HSE06 run on CdZnAs4 [F222] finished: calculated smallest direct gap = 1.63 eV
r2SCAN+rVV10 run on ZnAl2GeN4 [Cmc21] finished: calculated smallest direct gap = 3.18 eV
HSE06 run on Na2Ni3S4 (sodium nickel sulfide) [Fmmm] finished: calculated smallest direct gap = 1.97 eV
HSE06 run on BaPb3Se4 [Pm-3m] finished: calculated smallest direct gap = 1.01 eV
HSE06 run on Rb2U2O7 (rubidium uranium oxide) [C2/m] finished: calculated smallest direct gap = 3.50 eV
r2SCAN+U run on Li4MnOF4 [I4/mmm] finished: calculated smallest direct gap = 3.43 eV
HSE06 run on Pb3(AsO4)2 [P2_1/c] finished: calculated smallest direct gap = 4.76 eV, calculated Eg^SOC = 4.39 eV
HSE06 run on SbPO4 [P2_1/m] finished: calculated smallest direct gap = 5.62 eV
HSE06 run on wurtzite ZnSe [P6_3mc] finished: calculated smallest direct gap = 2.38 eV, density ρ = 5.17 g/cm3, formation energy with respect to competing phases = -537 meV atom⁻¹ [measured: band gap 2.8 eV (wurtzite), density 5.26 g/cm³ (wurtzite, 300 K)]
HSE06 run on Cd2PCl2 [P2_1/c] finished: calculated smallest direct gap = 2.48 eV
r2SCAN+D4 run on YHSe [P-6m2] finished: calculated smallest direct gap = 2.35 eV
PBEsol run on KNbTe2 (potassium niobium telluride) [P6_3/mmc] finished: calculated smallest direct gap = 0.94 eV
HSE06 run on Cs5AgCl4 (cesium silver chloride) [P4/mmm] finished: calculated smallest direct gap = 1.88 eV
HSE06 run on SrTiCl6 [P-1] finished: calculated smallest direct gap = 3.56 eV
HSE06 run on RbNaGe2I6 [R3] finished: calculated smallest direct gap = 2.51 eV, calculated Eg^SOC = 2.38 eV
r2SCAN+rVV10 run on KMgH3 (potassium magnesium hydride) [Pm-3m] finished: calculated smallest direct gap = 5.34 eV
r²SCAN run on BaBeAlI7 (barium beryllium aluminum iodide) [P1] finished: calculated smallest direct gap = 3.57 eV, calculated Eg^SOC = 3.47 eV
HSE06 run on Na2SiP2 [Ibam] finished: calculated smallest direct gap = 2.02 eV
HSE06 run on B1 MgSe finished: calculated smallest direct gap = 3.59 eV [measured: MgSe (zinc blende, F-43m): band gap 4.05 eV (300 K)]
HSE06 run on Pb4HgTe5 (lead mercury telluride) [R-3m] finished: calculated smallest direct gap = 1.04 eV
HSE06 run on Sr4Sb2O [I4mm] finished: calculated smallest direct gap = 1.71 eV
HSE06 run on ErTaO4 [I41/amd] (remark: 4f levels left out) finished: calculated smallest direct gap = 6.05 eV
HSE06 run on Mg4P2Te [R-3m] finished: calculated smallest direct gap = 1.28 eV, density ρ = 2.65 g/cm3
HSE06 run on Ba2ScO3F [I4mm] finished: calculated smallest direct gap = 5.25 eV
HSE06 run on r-BS [R-3m] finished: calculated smallest direct gap = 4.27 eV
PBEsol run on cubic Na3PS4 finished: calculated smallest direct gap = 2.12 eV [measured: Na3PS4 (P-421c): band gap 4.05 eV (powder, UV-vis diffuse reflectance)]
HSE06 run on Cr2SeS2 [C2/m] finished: calculated smallest direct gap = 0.51 eV
r²SCAN run on ScNbS4 (scandium niobium sulfide) [P2] finished: calculated smallest direct gap = 1.16 eV
HSE06 run on Na2ZnS2 (sodium zinc sulfide) [Ibam] finished: calculated smallest direct gap = 3.49 eV, density ρ = 2.74 g/cm3, formation energy with respect to competing phases = 8 meV atom⁻¹
HSE06 run on Ba6CdSn3Nb2O18 [I4mm] finished: calculated smallest direct gap = 3.94 eV, calculated Eg^SOC = 3.47 eV
PBE run on KLiGaH5 (potassium lithium gallium hydride) [R3] finished: calculated smallest direct gap = 3.50 eV
HSE06 run on YBiMoO6 (yttrium bismuth molybdenum oxide) [Pca2_1] finished: calculated smallest direct gap = 3.67 eV, calculated Eg^SOC = 3.56 eV